Task: estimate the r2SCAN result for Sn₄Pd₄CoZr₄ in P-43m.
Answer: volume 20.1 Å³ per atom

Q: What does r2SCAN+rVV10 give for ZrMn₃S₅ in C2/m?
A: The volume is 19.1 Å³ per atom.

Q: What does r2SCAN give for WScMgNaO₆ in R3?
A: The volume is 11.3 Å³ per atom.

Q: What does r2SCAN give for CuTaLaSi in P-1?
A: The volume is 20.5 Å³ per atom.

Q: What does r2SCAN give for ZnCo4S5 in I-4m2?
A: The volume is 18.2 Å³ per atom.

Q: What does r2SCAN+rVV10 give for RuAu3P3 in P1?
A: The volume is 16.4 Å³ per atom.

Q: What does r2SCAN give for Co₂WB in Cmcm?
A: The volume is 10.1 Å³ per atom.

Experiment gives PtSi (Pnma) a volume of 14.79 Å³/atom (diffraction).
Q: What does r2SCAN give for PtSi in P2₁3?
A: The volume is 15.0 Å³ per atom.

Task: estimate the r2SCAN+D4 result for Ga2Sb2Se3 in R3m.
Answer: volume 27.1 Å³ per atom

Task: estimate the r2SCAN result for Ti₂HfN₄ in C2/m.
Answer: volume 10.3 Å³ per atom

Q: What does r2SCAN give for CoNi2Ge2 in Pmma?
A: The volume is 12.6 Å³ per atom.

Q: What does r2SCAN give for RuLu₂O₅ in P4₂/m (spin-restricted)?
A: The volume is 12.5 Å³ per atom.